Crystal  Space group  Case  experiment  Method  Remark  Result
Co2ZrSi2  I4/mmm  biaxial ε_∥ = -1.5%, (100) plane  -  r2SCAN+rVV10  -  calculated bandgap 0.00 eV
α-CF4  -  external pressure of 2 GPa  CF4 (C2/c) at ambient pressure: volume = 13.28 Å³/atom (diffraction)  SevenNet-0+D3(BJ) (machine-learned potential)  -  V/N 11.6 Å³ per atom
LuSbO4  I4_1/amd  lattice fixed to that of LuVO4  -  HSE06  -  mean NN distance 1.889 Å
TlGaSTe  P3m1  biaxial ε_∥ = +2%, (0001) plane  -  vdW-DF3-opt1  -  DOS within ~0.2 eV of E_F 0.123 states/eV per atom; strain-induced change in total energy 3.762 meV/atom; average in-plane stress (σ_xx + σ_yy)/2 (tensile > 0) 1.151 GPa
Ni5Sn2  P4/mmm  -  -  HSE06  -  elastic stiffness constant C33 200.8 GPa; elastic stiffness constant C44 88.52 GPa; polycrystalline Poisson's ratio ν (Hill average) 0.339; longitudinal sound speed in the polycrystalline material 5.022 km s⁻¹; aggregate shear-wave velocity V_S 2.476 km s⁻¹; θ_D from elastic constants 344.6 K
TiFe2Al  P4/mmm  -2.25% (100) biaxial strain, out-of-plane dimension fixed  -  PBEsol+DMFT  -  largest paramagnetic-state d-shell local moment at long times 0.306 μB; max. d-shell μ_inst 1.660 μB; quasiparticle mass renormalisation 1.409
HfCoGe  Pnma  +1.5% uniaxial deformation along [010], cell otherwise fixed  -  r²SCAN  -  DOS within ~0.4 eV of E_F 0.670 states/eV per atom; strain-induced change in total energy 2.976 meV/atom; applied uniaxial stress (σ > 0 for tension) 4.194 GPa
MgPb3S2SeTe  I4mm  ε_[110] = -0.8%, uniaxial  -  PBEsol  -  calculated bandgap 0.42 eV
Mg14Si5O24  Pbam  -1% biaxial strain in the (001) plane  -  HSE06  -  calculated lowest direct band-gap energy E_dir 6.925 eV; strain-induced change in total energy 2.155 meV/atom; average in-plane stress (σ_xx + σ_yy)/2 (tensile > 0) -3.597 GPa
V10CuAu  C2/m  [010]–[100] shear strain: +4.5%  -  PET-OMat-S (machine-learned potential)  -  strain-induced change in total energy 5.540 meV/atom; τ_shear 2.898 GPa
Ru5InAl4  P4/mmm  -  -  PBEsol+DMFT  -  largest paramagnetic-state d-shell local moment at long times 0.171 μB; max. d-shell μ_inst 1.434 μB; quasiparticle mass renormalisation 1.224
Nb8Cd  I4/mmm  -  -  GFN1-xTB (tight binding)  -  incompressibility 83 GPa
AuInGeS4  I-4  -  -  HSE06  -  calculated lowest direct band-gap energy E_dir 2.130 eV
Li2MgSnTe4  I-4  -  -  BEEF-vdW  doubtful  electron effective mass m* 0.46 m_0
V5TaSiC3  P3m1  -  -  PBEsol  -  V/N 11.7 Å³ per atom
Zr3TiO8  P-43m  at 2.5 GPa  -  TM  -  V/N 10.8 Å³ per atom